Computed values

compound; space group; measured; theory; cell volume per atom [A^3/atom]
rutile VO2; P42/mnm; volume = 9.77 Å³/atom (diffraction); LDA; 9.4